Calculated properties

Compound & Symmetry & Method & Result & measured \\
\hline
LiCuVO4 & Imma & DFT-LDA & lattice constant a 5.586 Å; lattice constant b 5.645 Å; lattice constant c 8.517 Å & a = 5.645, b = 5.8, c = 8.747 Å (X-ray diffraction, on the paper's own axes) \\
NdScO3 & Pnma & GGA-PBE & lattice constant a 5.834 Å; lattice constant b 8.081 Å; lattice constant c 5.606 Å & a = 5.777, b = 8.005, c = 5.577 Å (diffraction, on the paper's own axes) \\
A15 Nb3Pb & - & r2SCAN+D4 & lattice constant a 5.342 Å & a = 5.27 Å (Cr3Si type) \\
antifluorite Mg2Ge & - & r2SCAN0 & lattice constant a 6.350 Å & a = 6.38 Å (300 K) \\
Tl2TeI6 & P21/c & r2SCAN-L & lattice constant a 7.891 Å; lattice constant b 8.520 Å; lattice constant c 13.788 Å; cell angle β 124.30 degrees & a = 7.765, b = 8.174, c = 13.756 Å (X-ray powder diffraction, on the paper's own axes) \\
AlB2-type ErSi2 & - & r2SCAN+rVV10 & lattice constant a 4.047 Å; lattice constant c 3.876 Å & a = 3.799, c = 4.089 Å (AlB2 type) \\
Sr & Fm-3m & B3LYP & lattice constant a 6.079 Å & a = 6.087 Å (cubic) \\
rock-salt LaS & Fm-3m & GGA-PBE & lattice constant a 5.882 Å & a = 5.852 Å (fcc) \\